When Ta2VC3 in P-3m1 is calculated with PBEsol, the elastic stiffness constant C33 is 558.3 GPa, the elastic stiffness constant C44 is 253.0 GPa, the direction-averaged Drude plasma frequency is 5.538 eV, the ab-plane unscreened plasma frequency is 5.531 eV, the ω_p ∥ c is 5.552 eV and the ⟨ρλ⟩ (orientational average) is 8.867 10⁻¹⁶ Ω m².

When La2Ni4ZnGe3 in P-4m2 is calculated with PBEsol, the density of states within about 0.2 eV of the Fermi energy is 0.655 states/eV per atom.

When Sb2S2Se in R-3m is calculated with HSE06+D3(BJ), the calculated electronic band gap is 0.69 eV. In experiments on Sb2S2Se (alloy, Pnma), the band gap is 1.42 eV (film, optical transmission).

We ran TM on WNb2AlC2 in P3m1 (remark: doubtful: it includes the strain energy of another functional's geometry) and found that its heat of formation is -0.41 eV atom⁻¹.

We ran HSE06 on Sr2ScO3Cl in P4/nmm (+3% [110] uniaxial strain) and found that its calculated E_g (direct) is 5.618 eV.

We ran r2SCAN on CaAgMgSi2 in I-4m2 and found that its lattice parameter a is 4.234 angstrom, its c-axis lattice parameter is 11.06 angstrom, its density is 3.827 g/cc and its ⟨d_NN⟩ is 2.630 angstrom.

We ran LDA on ZrAgAl2 in P4/mmm and found that its volume is 16.8 A^3/atom.

When Al3AsSb2 in P3m1 is calculated with MS-PBEl, the electron effective mass m* is 0.13 mₑ.

When CuGe2As3 in Imm2 is calculated with HSE06, the calculated electronic band gap is 0.00 eV.

When Sr2TeH2 in I4/mmm is calculated with HSE06, the calculated E_g (direct) is 2.663 eV.

We ran r2SCAN50 on chalcopyrite BeSiN2 and found that its calculated electronic band gap is 7.88 eV.

When PdNiGe in P4/nmm (+1.5% (110) biaxial strain) is calculated with HSE12s, the density of states within about 0.2 eV of the Fermi energy is 0.135 states/eV per atom, the strain energy per atom is 6.126 meV per atom and the direction-averaged in-plane stress σ_ip (positive for tension) is 4.766 GPa.